First-principles data

Cs2AuH5 (I4mm), -1% biaxial strain in the (001) plane | MS2 | hole mass (harmonic mean over directions) 1.495 m_e | energy relative to the unstrained cell 0.389 meV/atom | mean in-plane stress, positive in tension -0.175 GPa
NiAs-type scandium monotelluride | MS1 | density of states within about 0.2 eV of the Fermi level 0.731 states/eV per atom
C6H6N4O2 (P-1), +1.5% biaxial strain in the (001) plane | r²SCAN+D3(BJ) | volume 9.1 Å³ per atom [lab value: unstrained C6H6N4O2 (P-1): volume = 9.31 Å³/atom (153 K, diffraction)]
tungsten molybdenum titanium selenide (WMo2TiSe8) (P3m1) | r²SCAN+D3(BJ) | elastic constant C33 51.00 GPa | elastic constant C44 13.47 GPa | Poisson's ratio (Hill average) 0.237
lithium aluminum boride (LiAl2B6) (P6/mmm) | hybrid DFT (HSE06) | density of states within about 0.2 eV of the Fermi level 0.124 states/eV per atom
CoAgPtNiAl4 (Pmmm) | HSE12s (remark: doubtful: it relaxed to a cell whose proportions differ from the given one's by over 8%) | calculated band gap 0.00 eV
La-Cu-In compound La2Cu6In (P-3m1) | DFT-PBEsol | energy of formation -0.14 eV per atom
NiCo2HfO6 (R3), +2.4% biaxial strain in the (0001) plane | PBEsol+U (remark: doubtful: the cells may be in different spin or electronic states, so their differences needn't come from the stated change) | net moment 0.40 μB per atom